Simulation summary

| crystal | space group | system | measured | functional | remark | highest Γ-point phonon frequency [cm⁻¹] |
|---|---|---|---|---|---|---|
| HfZrAu8 | P4/m | - | - | HSE06 hybrid DFT | without LO-TO splitting | 179 |
| Cd3Zn2Se2Te3 | R3m, rhombohedral | (0001) in-plane biaxial strain of +0.75% | - | DFT (PBEsol) | without LO-TO splitting | 216 |
| CaMg2CdO4 | Cmmm, orthorhombic | (001) in-plane biaxial strain of +1.5% | - | r2SCAN+D3(BJ)-ATM | without LO-TO splitting | 578 |
| ZrS2 | R-3m, rhombohedral | +1% (0001) biaxial strain, out-of-plane dimension fixed | unstrained ZrS2 (1T trigonal (phase I), P-3m1): highest zone-centre phonon 332.7 cm⁻¹ (powder, Raman scattering) | HSE06+D3(BJ) | without LO-TO splitting | 364 |
| AuInO2 | R-3m, rhombohedral | - | - | DFT (PBEsol) | without LO-TO splitting | 624 |
| NiY2GeO6 | R-3, rhombohedral | - | - | PET-OMat-S (machine-learned potential) | without LO-TO splitting | 676 |
| CaCu2SiS4 | I-42m | +0.8% uniaxial strain along [100] | - | SevenNet-l3i5 (machine-learned potential) | without LO-TO splitting | 487 |
| LaThN2I | P2_1/m, monoclinic | - | - | r2SCAN meta-GGA | without LO-TO splitting | 601 |
| ScAuAg | I4mm | - | - | DFT (PBEsol) | without LO-TO splitting | 224 |
| Ga2Al3N5 | R3m | -1.2% biaxial strain in the (0001) plane | - | DFT (PBEsol) | without LO-TO splitting | 838 |
| ZrMoZn6 | P4/mmm | - | - | DFT (PBEsol) | without LO-TO splitting | 228 |
| Ga3AlAs3Sb | R3m | +2.4% shear strain between [0001] and [1-100] | - | GFN1-xTB (tight binding) | without LO-TO splitting | 325 |